Computed values

We ran DFT-HSE06 on Ba$_{4}$H$_{4}$AtCl$_{3}$ in I4mm, #107 (remark: doubtful: it includes the strain energy of another functional's geometry) and found that its energy of mixing ΔE$_{mix}$ (reference states: BaHAt and BaHCl, both in space group P4/nmm) is 39.88 meV atom⁻¹.
When TaPdAl in I4mm, #107 is calculated with DFT-HSE06, the compression modulus is 188 GPa.
When SrS3 in Pc is calculated with DFT (LDA) (remark: doubtful: it includes the strain energy of another functional's geometry), the formation energy per atom is -1.18 eV atom⁻¹.
When tantalum disulfide (TaS$_{2}$) in R$\bar{3}$m, #166 is calculated with vdW-DF3-opt1, the volume per atom is 19.4 Å³/atom. Experimentally, TaS2 (Fmm2) has a volume of 35.06 Å³/atom (diffraction).
When NaTl$_{2}$GaF$_{6}$ in P$\bar{3}$m1, #164 is calculated with DFT-r2SCAN (remark: without LO-TO splitting), the ω$_{max}$(Γ) is 511 cm^-1.
When beryllium selenide (BeSe) in P4/nmm, #129 (+1% uniaxial strain along [100]) is calculated with PET-OMAD-S+D3(BJ) (machine-learned potential), the minimum optical phonon frequency ω$_{min}$ at the Γ point (imaginary modes negative) is 134.8 cm^-1.
We ran MACE-MPA-0 (machine-learned potential) on ordered LiBa$_{0.5}$Ca$_{0.5}$Sb$_{0.25}$As$_{0.75}$ in Cm, #8 and found that its compression modulus is 38 GPa.
When cesium hexafluoroosmate(V) (CsOsF$_{6}$) in R$\bar{3}$, #148 (-3% uniaxial strain along [1-100]) is calculated with DFT-PBEsol (remark: doubtful: two programs disagree under PBEsol), the volume per atom is 18.0 Å³/atom.